Simulation summary

4H-CdI2 [P63mc] by PBE+D3(BJ) -> volume 35.4 Å³/atom [observed: CdI2 (P3m1): volume = 35.47 Å³/atom (diffraction)]